First-principles data

With optB88-vdW, we obtain for fluorite-type In2Au (at 3 GPa) a mean atomic volume of 24 Å^3/atom. Experimentally, In2Au (Fm-3m) at ambient pressure has a volume of 22.91 Å³/atom (diffraction).

With PW91, we obtain for InAlN2 (P3m1) a directionally averaged hole effective mass (harmonic mean) of 0.424 m₀.

With TPSS, we obtain for zinc-blende boron monophosphide a directionally averaged hole effective mass (harmonic mean) of 0.289 m₀.

With r2SCAN meta-GGA, we obtain for Cu2AgRh (P4/mmm) a Debye temperature from elastic constants of 292.4 K.

Calculations on zinc-blende boron nitride (+1.2% uniaxial strain along [110]) with DFT-LDA yield a directionally averaged hole effective mass (harmonic mean) of 0.575 m₀, a strain energy of 2.353 meV atom⁻¹ and an applied uniaxial stress (σ > 0 for tension) of 10.81 GPa.

Calculations on HfZrCAs (P3m1) with SevenNet-l3i5 (machine-learned potential) (remark: doubtful: it relaxed to a cell whose proportions differ from the given one's by over 8%) yield a mean atomic volume of 16 Å^3/atom.

With DFT (PBEsol), we obtain for TaRhCo2 (P4/mmm) a mass per unit volume of 13.33 g/cc, a mean nearest-neighbour (NN) spacing of 2.599 Å, a lattice parameter a of 3.704 Å, a lattice parameter c of 3.648 Å and a mean bond length between the Rh site and its 12 nearest neighbours of 2.606 Å.

Calculations on Ru3Ta2Ti (P4/mmm) with DFT (PBEsol) yield a formation energy per atom of -0.4 eV atom⁻¹.

With r2SCAN meta-GGA, we obtain for merenskyite (palladium ditelluride) (-1.5% uniaxial strain along [11-20]) a mean atomic volume of 25 Å^3/atom. Measurements on unstrained PdTe2 (P-3m1) find a volume of 23.90 Å³/atom (113 K, diffraction).

With DFT-LDA, we obtain for M-yttrium orthoniobate a computed bandgap of 3.5 eV. Measurements on it find a band gap of 4.1 eV (powder, absorption edge and luminescence excitation).

Calculations on AlB2-type scandium diboride (at 5 GPa) with PET-OMAD-S (machine-learned potential) yield a bulk modulus K of 189 GPa. When ScB2 (P6/mmm) is measured, the bulk modulus is 196 GPa (powder, high-pressure X-ray diffraction).

Calculations on VNbCN (P3m1) with DFT (PBE) yield a mean atomic volume of 10 Å^3/atom.